| Formula | Space group | System | observed | Method | Remark | Result |
|---|---|---|---|---|---|---|
| AuAgF6 | P312 | S substituting for F, 1 in 18 | - | r²SCAN+D3(BJ) | - | calculated maximum gap around the Fermi energy 0.293 eV; calculated E<sub>LUMO</sub> − E<sub>HOMO</sub> 0.293 eV |
| BiSeI (bismuth selenide iodide) | P2<sub>1</sub>/m | substitutional tellurium on the iodine site (Te<sub>I</sub>), 1 out of 8 | undoped BiSeI (SbSI type, Pnma): band gap 1.32 eV | HSE06+D3(BJ) | doubtful: a missing or small moment may come from starting with too little spin, or none | calculated maximum gap around the Fermi energy 1.586 eV; total spin magnetic moment of the cell 0.000 μB; maximum local spin moment 0.000 μB |
| GaAlAsSb | Cm | substitutional zinc on the gallium site (Zn<sub>Ga</sub>) (site 1 of 3), 1 out of 9 | - | DFT-PBEsol | - | calculated maximum gap around the Fermi energy 0.408 eV; calculated E<sub>LUMO</sub> − E<sub>HOMO</sub> 0.000 eV |
| cinnabar-type cadmium(II) telluride | - | substitutional manganese on the cadmium site (Mn<sub>Cd</sub>), 1 out of 12 | undoped CdTe (zincblende, F-43m): band gap 1.43 eV (298 K) | B1WC | - | calculated maximum gap around the Fermi energy 0.794 eV; calculated E<sub>LUMO</sub> − E<sub>HOMO</sub> 0.794 eV; total spin magnetic moment of the cell 5 μB; maximum local spin moment 4.426 μB |
| orpiment (arsenious sulfide) | - | substitutional antimony on the arsenic site (Sb<sub>As</sub>) (site 2 of 2), 1 out of 16 | undoped As2S3 (monoclinic, P21/c): band gap 2.5 eV | HSE06+D3(BJ) | - | calculated maximum gap around the Fermi energy 2.674 eV; calculated E<sub>LUMO</sub> − E<sub>HOMO</sub> 2.674 eV |
| Ag<sub>2</sub>BiAlS<sub>4</sub> | Pmn2<sub>1</sub> | substitutional phosphorus on the sulfur site (P<sub>S</sub>) (site 1 of 3), 6.25% P doping | - | vdW-DF2 | - | calculated maximum gap around the Fermi energy 0.975 eV; calculated E<sub>LUMO</sub> − E<sub>HOMO</sub> 0.000 eV |
| LiScSi<sub>2</sub>O<sub>6</sub> | C2/c | - | - | r²SCAN0 | - | calculated maximum gap around the Fermi energy 8.335 eV; calculated E<sub>LUMO</sub> − E<sub>HOMO</sub> 8.335 eV |
| In<sub>5</sub>Ga<sub>3</sub>P<sub>4</sub>As<sub>4</sub> | Cm | substitutional ruthenium on the gallium site (Ru<sub>Ga</sub>) (site 2 of 3), 1 out of 6 | - | HISS | - | calculated maximum gap around the Fermi energy 0.217 eV; calculated E<sub>LUMO</sub> − E<sub>HOMO</sub> 0.000 eV |
| Mg<sub>2</sub>Cd<sub>4</sub>Hg<sub>2</sub>AsTe<sub>7</sub> | P1 | middle pair | - | SCAN+rVV10 | - | calculated maximum gap around the Fermi energy 0.836 eV; calculated E<sub>LUMO</sub> − E<sub>HOMO</sub> 0.000 eV |
| Cs<sub>3</sub>SO<sub>4</sub>F | P-43m | - | - | DFT-HSE06 | - | calculated maximum gap around the Fermi energy 6.227 eV; calculated E<sub>LUMO</sub> − E<sub>HOMO</sub> 6.227 eV |
| wolframite-type gallium orthotantalate | P2/c | substitutional lutetium on the tantalum site (Lu<sub>Ta</sub>), 1 out of 8 | undoped GaTaO4 (P2/c): band gap 4.61 eV (powder, diffuse reflectance) | r²SCAN50 | doubtful | calculated maximum gap around the Fermi energy 6.139 eV |
| In6P5As | C2 | neutral As-on-P antisite (site 3 of 3), 36-atom cell | - | DD-PBE0 | - | calculated maximum gap around the Fermi energy 0.938 eV; calculated E<sub>LUMO</sub> − E<sub>HOMO</sub> 0.938 eV |
| SnGe2Si4 | Cm | Sb substituting for Sn (next to 4 Si), 1 in 6 | - | DFT-HSE06 | - | calculated maximum gap around the Fermi energy 0.507 eV; calculated E<sub>LUMO</sub> − E<sub>HOMO</sub> 0.000 eV |
| MgHgSe<sub>2</sub> | Pna2<sub>1</sub> | substitutional lithium on the magnesium site (Li<sub>Mg</sub>), 1 out of 8 | - | optB88-vdW | - | calculated maximum gap around the Fermi energy 0.784 eV; calculated E<sub>LUMO</sub> − E<sub>HOMO</sub> 0.000 eV |
| Cs<sub>3</sub>Bi<sub>2</sub>Br<sub>9</sub> (caesium bismuth bromide) | P-3m1 | substitutional iodine on the bromine site (I<sub>Br</sub>) (next to 1 Bi), 1 out of 18 | Cs3Bi2Br9 (P-3m1): optical gap 2.84 eV (at the exciton peak, at room temperature, by spectroscopic ellipsometry, on a single crystal) | HSEsol | doubtful: the cells may differ in a second way, such as a distortion that only some of them made, so their differences needn't come from the stated change | calculated maximum gap around the Fermi energy 3.134 eV; calculated E<sub>LUMO</sub> − E<sub>HOMO</sub> 3.134 eV |
| CdHgTe<sub>2</sub> | P2<sub>1</sub>/c | neutral mercury-on-cadmium antisite (Hg<sub>Cd</sub>), supercell of 32 atoms | - | DSH | - | calculated maximum gap around the Fermi energy 1.400 eV; calculated E<sub>LUMO</sub> − E<sub>HOMO</sub> 1.400 eV |